crystal	symmetry	system	method	remark	result	measured
In2PAs	#1	-	r²SCAN	-	electron effective mass 0.04 electron masses	-
Al5P3Sb2(100) slab	#119	6.1 Å thick film	PET-OMat-S+D3(BJ) (machine-learned potential)	-	surface energy 0.92 J/m²	-
3R-AgGaO2(10-10) slab	-	4.3 Å thick film	GGA-PBEsol	-	mean distance to the nearest neighbour 1.967 Å; distance between the film's outermost nuclei 3.454 Å; shortest distance between two atoms 1.889 Å	-
IrO2	-	slab cut parallel to the (100) plane, ca. 11 Å thick, outermost oxygen exchanged for selenium	GGA-PBEsol	-	density of states within about 0.2 eV of the Fermi level 0.674 states/eV per atom	-
LiNbO2(11-20) slab	#194	4.3 Å thick film	r²SCAN	-	mean distance to the nearest neighbour 1.934 Å; distance between the film's outermost nuclei 2.911 Å; shortest distance between two atoms 1.904 Å	-
InGa2SbAs2	P3m1	(11-20) surface, 6.3 Å film	SevenNet-0 (machine-learned potential)	-	surface energy 0.40 J/m²	-
tetragonal LaC2	I4/mmm	(001) surface, 6.5 Å film	PET-OMat-S (machine-learned potential)	-	surface energy 0.89 J/m²	-
In4Se3S	#156	V(In)^0 center (site 1 of 4), 32-atom supercell, referenced to the pure elements	r²SCAN+rVV10	doubtful: it includes the strain energy of another functional's geometry	formation energy 3.21 eV	-
ScCu3In2O6(010) slab	#12	9.8 Å thick film	PBE+U	-	electron affinity 3.68 eV	-
GeSi3	#156	biaxially strained by -1.5% in the (0001) plane	GFN1-xTB (tight binding)	-	calculated gap between filled and empty levels 0.160 eV	-
AuCu3-type LuGa3(111) slab	-	12.0 Å thick film	GGA-PBEsol	-	surface energy 1.10 J/m²	-
K4SeTe	#166	-	MACE-MPA-0 (machine-learned potential)	-	shear modulus (Hill average) 6.58 GPa; Young's modulus (Hill average) 16.60 GPa; elastic constant C11 17.63 GPa; elastic constant C12 6.73 GPa; elastic constant C13 8.34 GPa; elastic constant C33 24.18 GPa	-
2H-ZnSe(10-10) slab	-	3.4 Å thick film	GGA-PBEsol	-	ionization energy 5.72 eV	ZnSe (F-43m): ionisation energy = 6.82 eV (vacuum-cleaved surface)
Sn3SiGe2C2	#35	-	PET-OMat-S (machine-learned potential)	-	shear modulus (Hill average) 16.61 GPa; Young's modulus (Hill average) 46.26 GPa; highest zone-centre vibration of the computed cell 664.6 cm⁻¹; Poisson's ratio (Hill average) 0.392; Vickers hardness (empirical estimate) 2.509 GPa; longitudinal speed of sound in a polycrystal 4.088 km/s	-
CaPb3I8	#164	-	PBE+D3(BJ)	-	formation energy -1.19 eV per atom	-
Ti2Ga(10-10) slab	#194	7.7 Å thick film	PET-MAD-S 1.6 (machine-learned potential)	-	surface energy 2.29 J/m²	-
SnO	Pmn21	sheet, 2 layers	HSE06@PBE	-	calculated band gap 2.87 eV	SnO (P4/nmm): optical gap = 4.2 eV (nanostructure, 1 layer, electron energy-loss onset)
NbWSSe3	#6	-	LDA	doubtful	density of states within about 0.4 eV of the Fermi level 0.463 states/eV per atom	-
Ag	-	slab cut parallel to the (0001) plane, ca. 14 Å thick, outermost silver exchanged for copper	GGA-PBE	-	density of states within about 0.2 eV of the Fermi level 0.321 states/eV per atom	-
TiTaC2	#166	substitutional vanadium on the tantalum site, substituted fraction x = 1/8	GGA-PBEsol	-	substitution energy 0.58 eV	-
BiIr2NbS8	#31	free-standing 2D crystal, 2 ML	r²SCAN+D3(BJ)-ATM	doubtful	electron affinity 5.66 eV	-
PNbO4	#33	-	LDA	doubtful	hole mass (harmonic mean over directions) 2.688 m_e	-
OsSe2(001) slab	#205	5.9 Å thick film	GGA-PBEsol	-	electron affinity 4.59 eV	-
V2AlC MAX phase(10-10) slab	#194	5.0 Å thick film	r²SCAN	-	surface energy 2.99 J/m²	-
PdNi(11-20) slab	#187	8.0 Å thick film	EAM (force field)	-	surface energy 1.73 J/m²	-
GeSb2STe3	#160	-	rev-vdW-DF2	-	formation energy -0.14 eV per atom	-
CoNiCu	C2/m	(100) surface, 18.3 Å film	GGA-PBE	doubtful: it includes the strain energy of another functional's geometry	surface energy 2.11 J/m²	-
PbZnSe2	#160	free-standing 2D crystal, layer number N = 1	LDA	-	calculated band gap 1.30 eV	-
Ta4BC	#124	substitutional vanadium on the tantalum site, substituted fraction x = 1/16	r²SCAN	doubtful: the cells may differ in a second way, such as a distortion that only some of them made, so their differences needn't come from the stated change	density of states within about 0.4 eV of the Fermi level 0.427 states/eV per atom	-
Ge2N2O	#8	P(O) center, substituted fraction x = 1/6	AM05	-	calculated widest gap near the Fermi level 1.272 eV; calculated gap between filled and empty levels 0.725 eV	-
B2O3	#167	free-standing 2D crystal, 3 ML	LDA	-	hole mass (harmonic mean over directions) 1.267 m_e	-
NbW2MoS8	#187	-	GFN1-xTB (tight binding)	-	density of states within about 0.4 eV of the Fermi level 0.241 states/eV per atom	-